First-principles data

Ba2MgH6 (P-3m1)
functional: WC
remark: doubtful: it includes the strain energy of another functional's geometry
formation enthalpy: -0.62 eV atom⁻¹

Ir₂Sb₂SeS (P2₁)
functional: HSE06
volume: 19.1 Å³ per atom

CaAlSiH (112̄0) surface (P3m1), t_film = 8.2 Å
functional: HSE12
computed minimum direct band gap: 1.561 eV

Pd₄Ni₂Ge₂Si (Amm2)
functional: r2SCAN
lattice parameter a: 3.516 angstrom
b-axis lattice constant: 10.87 angstrom
cell parameter along the c axis: 6.417 angstrom

Y₃InO₆ (R3̄), Hg_In (site 2 of 2), site fraction 1/4
functional: B3LYP
computed largest Eg near the Fermi energy: 3.753 eV
computed energy of the lowest unoccupied state relative to the highest occupied state: 0.000 eV
total magnetic moment per cell: 1 μB
maximum atom-resolved spin moment: 0.159 μB
experiment: Y1.5In0.5O3 (alloy, Ia-3): band gap 4.7 eV (film, UV-vis transmission)

Hf₂NbWC₃ (P1̄)
functional: TM
remark: doubtful: it includes the strain energy of another functional's geometry
formation enthalpy: -0.76 eV atom⁻¹

LaY₂Ni₉ (R3̄m)
functional: PBEsol+DMFT
computed energy band gap: 0.00 eV

Sr₂Au (Pnnm), Srᵢ⁰, 24 atoms per supercell
functional: HSE06
electronic DOS in a window of about ±0.4 eV centered on the Fermi energy: 0.625 states/eV per atom

NaLiTa₂S₄ (P3̄m1)
functional: PBEsol
formation enthalpy: -1.33 eV atom⁻¹

Hf₄Se₇S (Pm)
functional: rVV10
volume: 25.7 Å³ per atom

Sr₂Zn₃O₅, (010) surface slab, approximately 8 Å thick, indexed in the ordered unit cell, with Mg on the outermost Zn sites
functional: r2SCAN
IP: 4.38 eV

Mg₂SeTe (110) surface (I4̄2d), t_film = 8.8 Å
functional: MS-B86bl
IP: 5.95 eV

TaCo₂Al₅ (100) surface (I4/mmm), t_film = 9.7 Å
functional: r2SCAN
electronic DOS in a window of about ±0.2 eV centered on the Fermi energy: 0.372 states/eV per atom
spin polarisation in the vicinity of the Fermi level: -8.93 %
maximum atom-resolved spin moment: 1.368 μB

GaAl₂AsSb₂ (010) surface (Cm), t_film = 8.5 Å
functional: HSE06
computed energy band gap: 1.40 eV

Au2SnBi (P-6m2), (11-20) surface, 6.7 Å film
functional: r2SCAN+SOC
work function φ: 4.45 eV

ZrSnSe4 (P2/c), sheet, 2 layers
functional: HSE06+D3
IP: 6.58 eV

V₂Nb₂C₃Si (P3m1), Ta_V (site 3 of 4), x_Ta = 8.33%
functional: HSE06
electronic DOS in a window of about ±0.4 eV centered on the Fermi energy: 0.388 states/eV per atom

SnPt3S4Se4 (P-3m1), P substituting for S (site 1 of 2), 1 in 16
functional: PET-MAD-S 1.6 (machine-learned potential)
remark: doubtful: it includes the strain energy of another functional's geometry
substitution energy E_sub: 0.61 eV

BaMgAsH (P4/nmm), Hᵢ⁰, 32-atom cell, μi = μi(pure element)
functional: MACE-MPA-0 (machine-learned potential)
formation energy E_f: 0.56 eV

VMnFeCo (F4̄3m)
functional: SevenNet-l3i5 (machine-learned potential)
volume: 11.5 Å³ per atom

CaLa5Au6 (Immm), (001) surface, 15.7 Å film
functional: MS1
remark: doubtful: it includes the strain energy of another functional's geometry
surface energy γ: 0.73 J/m2

CuAu₃Ag₂In₄Sn₂ (Fmm2)
functional: r2SCAN+SOC
electronic DOS in a window of about ±0.4 eV centered on the Fermi energy: 0.344 states/eV per atom

YGaAl₆N₈ (P4̄2m), V_Al⁰ (site 1 of 3), 32-atom cell, μi = μi(pure element)
functional: r2SCAN
remark: doubtful: the cell, or its vacuum, may be too small for this result
formation energy E_f: 7.78 eV

IrAl₃ (Pnma), Si_Al (site 1 of 2), site fraction 1/24
functional: r2SCAN
remark: doubtful: it relaxed to a cell whose proportions differ from the given one's by over 8%
electronic DOS in a window of about ±0.4 eV centered on the Fermi energy: 0.186 states/eV per atom